Compound, Space group, System, measured, Functional, Remark, Computed smallest direct gap [eV]
10H-SiC, P3m1, "+2% uniaxial strain along [1-100], other dimensions held", "unstrained SiC (3C, F-43m): smallest direct gap 6.0 eV (298 K)", PBE0@PBE, -, 4.739
AsSSbTe2, R3m, -, -, PBE+D3(BJ), -, 0.328
AlBN2, -, nanosheet, -, r2SCAN meta-GGA, -, 3.897
SrCd2As2, P-3m1, -, -, HSE06@PBE, -, 0.914
InPO3, R3m, -, -, HSE06@PBE, -, 2.162
h-BN, P6_3/mmc, -, "BN (hexagonal (h-BN), P63/mmc): smallest direct gap 6.45 eV (film, doped, 300 K, photocurrent excitation spectroscopy)", rev-vdW-DF2, -, 3.522
cubic spinel Ge3N4, -, -, -, HSE06 hybrid DFT, -, 3.210
Bi2Ge2Te5, Cm, (001) plane strained biaxially by -0.8%, -, HSE06@PBE, "doubtful: the k-points may have missed a band edge, or a crossing of bands", 0.582
HgMg2SeTe2, P3m1, -, -, r2SCAN meta-GGA, -, 0.955
Cd4Hg2S3Se3, P3m1, -, -, revTPSS, -, 0.165
SeTeW, -, "nanosheet, biaxial strain ε_∥ = -2%", -, r2SCAN+D3(BJ), -, 1.758
Al3As2Sb, I-4m2, constrained to the Ga3As2Sb lattice, -, r2SCAN meta-GGA, -, 1.618
ordered ZnS0.75Se0.25, P3m1, external pressure of 3 GPa, -, mBJ, -, 3.272
T2-Al2C2Mg, P-3m1, -, -, HSE06 hybrid DFT, -, 3.949
PbCd5Se6, P3m1, -1.2% biaxial strain in the (0001) plane, -, HSE06@PBE, -, 1.466
B1 ClLi, -, (110) plane strained biaxially by -1%, "unstrained ClLi (rock salt, Fm-3m): band gap 9.4 eV (mostly low-temperature values)", GW (G₀W₀@PBE), -, 9.269
zinc-blende CuCl, F-43m, -, band gap 3.3 eV, GW (G₀W₀@PBE), -, 1.231
AlBGaP3, P3m1, -, -, HSE06@PBE, -, 1.491
tetragonal GeO2, -, external pressure of 10 GPa, "GeO2 (rutile, P42/mnm) at ambient pressure: band gap 4.6 eV (single crystal, spectroscopic ellipsometry)", GW (G₀W₀@LDA), -, 4.304
elpasolite Cs2LiYCl6, Fm-3m, +2% uniaxial strain along [110], unstrained Cs2LiYCl6 (Fm-3m): band gap 7.5 eV (estimate from optical spectroscopy), DFT (PBEsol), -, 4.816
Mo4S2SeTe5, Pm, -, -, DFT (PBE), -, 0.833
Hf2N2O, Cmc2_1, -, -, HSE06@PBE, -, 4.526
MgO10Sn4Zn, Amm2, -, -, HSE03, -, 2.770
Bi2SeTe2, -, nanosheet, -, PBE+D3(BJ), -, 1.296
Al3As5Ga3N, Pmm2, (001) plane strained biaxially by -0.8%, -, HSE06@PBE, -, 1.162
Ba3S6W, Fm-3m, -, -, B3LYP, -, 1.207
C3Si2, I-4m2, under uniaxial strain of -2.4% in the [001] direction, -, HSE06 hybrid DFT, -, 2.352
Sb2Se2Te, R-3m, (0001) plane strained biaxially by +2%, -, HSE06@PBE, -, 0.415
ordered Hf0.25Zr0.75O2, Cmmm, -, -, HSE06@PBE, -, 5.618
cubic perovskite MgO3Sn, -, external pressure of 10 GPa, -, GW (G₀W₀@PBE), -, 4.011
zinc-blende GaP, F-43m, under uniaxial strain of +2% in the [110] direction, "unstrained GaP (zincblende, F-43m): smallest direct gap 2.8 eV (0 K)", DFT-LDA, -, 1.822
ordered Sr0.75Ca0.25Se, Cmmm, -, -, PW91, -, 2.473